Computed values

Within DD-RSH-CAM, tetragonal Zn2AsBr (space group No. 115) is found to have a computed band gap of 2.26 eV.

In the lab, LaNbO4 (C2/c) shows an optical gap of 4.35 eV (from a fit that allows for excitons, at an unstated temperature, by diffuse reflectance, on a powder). LaNbO4 (space group Cmc21) was studied in DFT-HSE06, where its computed band gap equals 4.42 eV.

tetragonal TaMoGa (space group No. 107) was studied in DFT-HSE06, where its computed band gap equals 0.00 eV.

Within PBEsol+DMFT, orthorhombic Fe2Co4NiPtB4 (space group No. 38) is found to have a computed band gap of 0.00 eV.

Within DFT-r2SCAN, Mg3FeO4 (space group Pm-3m) (remark: not the ground state; doubtful: the run may have ended in a false, metastable or unconverged electronic or spin state) is found to have a computed band gap of 0.00 eV.

In the lab, unstrained HfO2 (monoclinic, P21/c) shows a band gap of 6.0 eV (approximate). HfO2 (space group Pca21) (-3% biaxial strain in the (001) plane) was studied in r2SCAN0, where its computed band gap equals 7.14 eV.

trigonal MgCd2Se3 (space group No. 164) (using the MgCd2S3 cell parameters) was studied in DFT-HSE06, where its computed band gap equals 1.09 eV.

Within HSE12, cubic LiAgZnIn (space group No. 216) (using the PdAgZnIn cell parameters) is found to have a computed band gap of 0.00 eV.

Sn2Pb2SSe2Te (space group Pmm2) was studied in DFT-r2SCAN, where its computed band gap equals 0.00 eV.

Within DFT-PBEsol, tetragonal FeCoNi (space group No. 107) is found to have a computed band gap of 0.00 eV.

Zn5S2SeTe2 (space group Cm) (+2% biaxial strain in the (001) plane) was studied in DD-r2SCANH+SOC, where its computed band gap equals 2.20 eV.

Within HSE12s, Rh3Mg2In (space group P4/mmm) is found to have a computed band gap of 0.00 eV.

In the lab, GaAs0.4P0.6 (alloy, F-43m) at ambient pressure shows a band gap of 2.1 eV (300 K). monoclinic Ga5P3As2 (space group No. 8) (external pressure of 1 GPa) was studied in DFT (LDA), where its computed band gap equals 1.22 eV.

orthorhombic Rb2PbSb2 (space group No. 72) was studied in DFT (LDA), where its computed band gap equals 0.24 eV.

Within HSE03+SOC, trigonal TiV3C2P2 (space group No. 156) is found to have a computed band gap of 0.00 eV.

Within rev-vdW-DF2, rhombohedral Ca2P (space group No. 166) is found to have a computed band gap of 0.00 eV.

Within DFT-HSE06, AlB2P2As (space group I-4m2) (+3% biaxial strain in the (100) plane) is found to have a computed band gap of 1.15 eV.

rhombohedral ScGaO3 (space group No. 148) was studied in GW (G0W0 from r2SCAN), where its computed band gap equals 6.81 eV.

Within DFT-HSE06, FrRbSe2S2 (space group C2/m) is found to have a computed band gap of 0.00 eV.

orthorhombic BaAgZn2Ga (space group No. 44) was studied in WC, where its computed band gap equals 0.00 eV.

Within r2SCAN-L, trigonal LaAl2Si2 (space group No. 164) ((0001) in-plane biaxial strain of +3%) is found to have a computed band gap of 0.00 eV.

tetragonal YNiHgGe2 (space group No. 119) ((001) in-plane biaxial strain of +0.75%) was studied in DFT-r2SCAN, where its computed band gap equals 0.00 eV.

PbSi3CGe3 (space group Pmm2) (+3.6% biaxial strain in the (100) plane) was studied in GFN1-xTB (tight binding), where its computed band gap equals 0.00 eV.

tetragonal Cs2TlVSe4 (space group No. 121) (external pressure of 0.5 GPa) was studied in DD-r2SCANH, where its computed band gap equals 2.96 eV.